Calculated properties

At the PET-OMat-S (machine-learned potential) level, LiLaTe₂ (P3̄m1) shows an average volume per atom of 32 Å3/atom.
According to PBEsol, PbSn₅S₆ (C2/m) has an average volume per atom of 24 Å3/atom.
According to PBEsol, CdInAsS (R3m) has an average volume per atom of 27 Å3/atom.
At the PBEsol level, TaMo₃Ru₄Au₄ (Imm2) shows an average volume per atom of 16 Å3/atom.
At the r²SCAN level, HfZrTi₂As₂ (I4mm) (at 5 GPa) shows an average volume per atom of 17 Å3/atom.
According to r²SCAN, BaPtZn₂Si (I4mm) has an average volume per atom of 21 Å3/atom.
At the PBEsol level, LuMoO₄F (P1̄) shows an average volume per atom of 16 Å3/atom.
At the HSE06 level, Mn3AgN (P-4m2) shows an average volume per atom of 14 Å3/atom. Measurements on Mn3AgN (Pm-3m) find a volume of 12.99 Å³/atom (diffraction).